Simulation summary

Within r2SCAN, ZrMoN2 (#62) is found to have a calculated energy gap of 0.00 eV. Within HSEsol, SnTa2O6 (#8) is found to have a calculated direct gap Eg^dir of 3.62 eV, a bandgap calculated with spin–orbit coupling (SOC) of 3.45 eV, a density ρ of 7.83 g/cc and a formation energy with respect to competing phases of 10 meV/atom. zinc-blende GeSi (#216) was studied in HSE06 with spin-orbit coupling, where its difference between the direct and fundamental band gaps (HSE06+SOC) equals 1.54 eV and its HSE06 energy gap without minus with spin-orbit interaction equals 0.06 eV. NbGe2 (#70) (spin-orbit: if heavy) was studied in r2SCAN, where its r2SCAN logarithmically averaged phonon energy ħω_log, with the spin-orbit coupling correction if any equals 17.2 meV, its intrinsic London penetration depth from r²SCAN, with any correction for spin-orbit coupling equals 65 nm, its ξ_clean equals 442 nm, its superconducting gap variation across the Fermi surface (r2SCAN, SOC-corrected where applicable) equals 55 % and its λ × mean-squared phonon energy from r2SCAN (SOC correction included, if any) equals 180 meV². MgZnAsBr (#164) (temperature: 300) was studied in Boltzmann equation in r²SCAN+rVV10, where its isotropic average of the lattice thermal conductivity tensor at 300 K (Boltzmann transport, r2SCAN meta-GGA) equals 2.02 W m⁻¹ K⁻¹, its mean fractional phonon linewidth at T = 300 K from r²SCAN Boltzmann transport calculations equals 5.24 % and its coherence fraction κC/(κP + κC) at 300 K from r2SCAN BTE calculations equals 11.37 %. fluorite TiO2 was studied in r2SCAN, where its volume per atom equals 9.2 Å³/atom. When TiO2 (P42/mnm) is measured, the volume is 10.41 Å³/atom (diffraction). Within Boltzmann equation in PET-MAD, on a structure that the potential relaxed and DFT didn't, PbMoO4 (#14) (temperature: 300) is found to have a direction-averaged lattice thermal conductivity at 300 K from the phonon BTE with a machine-learning interatomic potential of 0.98 W m⁻¹ K⁻¹, a lattice thermal conductivity (LTC) along the highest-LTC direction, MLFF-based BTE, 300 K of 1.29 W m⁻¹ K⁻¹, a κL along the lowest-κ direction at 300 K (MLIP, BTE) of 0.58 W m⁻¹ K⁻¹, a highest-to-lowest directional ratio of lattice thermal conductivity κl at 300 K obtained by solving the BTE with a machine learning potential (MLP) of 2.24, an isotopically pure mean κL at 300 K (MLIP, BTE) of 0.99 W m⁻¹ K⁻¹ and a mode-averaged relative phonon linewidth ⟨Γ/ω⟩ (MLFF + BTE, 300 K) of 5.08 %. Experimentally, PbMoO4 (I41/a) has a thermal conductivity of 1.5 W/(m K) (295 K, quoted from Pinnow et al.). Within r2SCAN, bixbyite Y2O3 is found to have an ε_elec from r2SCAN of 3.75. Experimentally, it has an electronic permittivity of 3.64. Within r2SCAN, GaAlP2 (#156) is found to have an enthalpy of formation of -0.62 eV per atom. Within r2SCAN, ScCoSi3 (#65) is found to have a compression modulus of 139 GPa. Within r2SCAN, the (100) surface of Pd3Pt2In3 (#65) is found to have a surface energy γ of 1.13 J m-2. Be2Si7S16 (#121) (temperature: 300) was studied in r2SCAN, where its r2SCAN-BTE orientationally averaged lattice thermal conductivity at 300 K in the isotopically pure limit equals 4.23 W m⁻¹ K⁻¹, its four-phonon contribution to the total scattering rate of heat-carrying phonons at 300 K (BTE, r2SCAN) equals 12.7 % and its cutoff MFP giving half of the total lattice thermal conductivity at 300 K by the BTE with the r2SCAN meta-GGA equals 26.0 nm. ScSe (P63/mmc) was studied in PBEsol, where its electrical resistivity of a square nanowire 8 nm wide at 300 K equals 68.7 μΩ cm. Within r2SCAN, Cu4SiS5 (#82) is found to have a photon-energy span of the optically clear window above the lowest-lying plasmon mode of 0.00 eV, a width of the spectral range with hyperbolic behavior of 0.00 eV, a C* (CIE L*C*h) of 18, a lightness L* of 37, a red–green coordinate a* of -15 and a yellowness (b*) of -9. Within r²SCAN+rVV10, BaGeO(TeO3)2 (#5) is found to have an enthalpy of formation of -1.76 eV per atom. Y5PtAu4Ga30 (#83) was studied in r2SCAN, where its density ρ equals 7.70 g/cc, its formation energy with respect to competing phases equals 42 meV/atom, its atomization energy per atom equals 3.50 eV per atom and its total density of states (TDOS) at EF equals 0.25 per eV per atom. Within HSE06, Th3N4 (#220) is found to have a smallest HSE06 direct gap between the first and second conduction bands near the band edge (up to 5 eV) of 0.00 eV and a limited electron density-of-states effective mass (HSE06) of 0.99 m₀. BeSi4O9 (#66) was studied in HSE06, where its enthalpy of formation equals -2.81 eV per atom. ZnSi6P2 (#141) was studied in r2SCAN, where its compression modulus equals 94 GPa. Within isotropic Eliashberg theory in PBEsol, ZrNbC2 (#164) is found to have a superconducting transition temperature from isotropic Eliashberg theory of 4.9 K. Within r²SCAN+U, CuPtO3 (#12) is found to have a calculated direct gap Eg^dir of 0.95 eV. NaYMgF6 (#143) was studied in r2SCAN, where its volume per atom equals 11.2 Å³/atom. Ba2Ti3Nb5O12 (P4mm) was studied in r2SCAN, where its net magnetization equals 0.00 Bohr magnetons per atom. The (11-3) surface of Zr3TiTa16N24 (C2/m) was studied in r2SCAN, where its surface energy γ equals 2.24 J m-2. Within Meep, on r²SCAN with the gap of HSE06, AuSiP (#186) is found to have a 248 nm extinction ratio as a wire-grid polarizer of 38.7 dB and a transmission of the wire grid at 248 nm of 44 %. Within r²SCANh, La2MoO6 (I-42m) is found to have an enthalpy of formation of -3.10 eV per atom. Within r2SCAN, KIn4(PF6)4Br (I4) is found to have an enthalpy of formation of -2.59 eV per atom. Within PBEsol, CrB-type CaSi (Cmcm) is found to have a volume per atom of 23.0 Å³/atom. When CaSi (Cmcm) is measured, the volume is 24.22 Å³/atom (diffraction). KBa3Hg2Sb2O12 (#224) was studied in r²SCAN+rVV10, where its volume per atom equals 14.5 Å³/atom. Within r2SCAN, Cs3NaAl4O8 (#2) is found to have a net magnetization of 0.00 Bohr magnetons per atom. Sc3GaO6 (#148) was studied in an optimally tuned hybrid with spin-orbit coupling, where its calculated energy gap equals 6.97 eV. Ni7O8 (#225) (gap: G0W0, wavelength: 589, thickness: 500) was studied in r²SCAN with independent particles and G0W0's gap, where absorption reaches 1 per μm, where its photon energy at α = 1 × 10⁴ cm⁻¹ equals 2.09 eV.